Computed values

Pb$_5$STe$_4$ in I4/mmm by DFT-PBEsol => calculated lowest direct band-gap energy E$_{dir}$ 0.291 eV
GaTe, two-dimensional structure, biaxially strained in plane by -0.75% by rev-vdW-DF2 => ionization energy 5.4 eV
Nb$_2$CN in Pmmm, Pmmm atomic arrangement by SevenNet-l3i5 (machine-learned potential) => energy relative to the Pmm2 ordering 8.583 meV atom⁻¹
InNdBa$_2$ in Fm-3m by DFT-PBE => crystal density 5.351 g/cm³, average nearest-neighbor distance 3.775 Å, lattice parameter a 8.718 Å, average nearest-neighbor distance at the 8-coordinate Ba site 3.775 Å
LuNi2B2C in I4/mmm, +2.4% biaxial strain in the (110) plane by PET-OMAD-S (machine-learned potential) => mean atomic volume 11 Å^3/atom
Bi2Te3-type In$_2$Te$_3$, in the Sb$_2$Te$_3$ lattice by DFT (LDA) => D(E) averaged from about 0.2 eV below to about 0.2 eV above E$_F$ 0.470 states/eV per atom
Ru$_2$Cl$_3$I$_3$ in Amm2 by rev-vdW-DF2 => D(E) averaged from about 0.2 eV below to about 0.2 eV above E$_F$ 0.703 states/eV per atom
Mg$_2$SSe in P3m1, external pressure of 6 GPa by BLYP => m$_h$* (harmonic average over directions) 0.687 m_0
ZrVSe4 in Pc by SevenNet-l3i5 (machine-learned potential) (remark: doubtful: it relaxed to a cell whose proportions differ from the given one's by over 8%) => incompressibility 55 GPa
ε-Ti2N in P42/mnm by DFT (r2SCAN) => mean atomic volume 12 Å^3/atom [expt.: volume 12.37 Å³/atom (diffraction)]
TiZrHf$_2$Si$_4$ in Pm by DFT-PBEsol => D(E) averaged from about 0.2 eV below to about 0.2 eV above E$_F$ 0.261 states/eV per atom
Al$_2$Hf$_3$Ti$_3$C$_4$ in P-3m1, in the Ti$_3$Nb$_3$Al$_2$C$_4$ lattice by DFT-PBEsol => average nearest-neighbor distance 2.240 Å, mean first-shell distance at the Hf site 2.216 Å
Al$_4$ZnMgO$_8$ in F-43m by HSE06@PBE => calculated lowest direct band-gap energy E$_{dir}$ 6.373 eV
GaIn$_3$Se$_4$, two-dimensional structure, biaxially strained in plane by +4% by HSE06@PBE => calculated lowest direct band-gap energy E$_{dir}$ 1.720 eV
Sn$_2$Si$_3$CGe$_4$ in Imm2, (001) biaxial strain, ε = +1% by DFT (r2SCAN) => D(E) averaged from about 0.2 eV below to about 0.2 eV above E$_F$ 0.094 states/eV per atom, E$_{strained}$ − E$_{unstrained}$ 1.839 meV atom⁻¹, ⟨σ$_∥$⟩ (tension positive) 1.431 GPa
PtCuAl2 in P-3m1 by DFT-PBE => D(E) averaged from about 0.2 eV below to about 0.2 eV above E$_F$ 0.401 states/eV per atom, mean magnitude of the group velocity on the Fermi surface 8.670 10⁵ m/s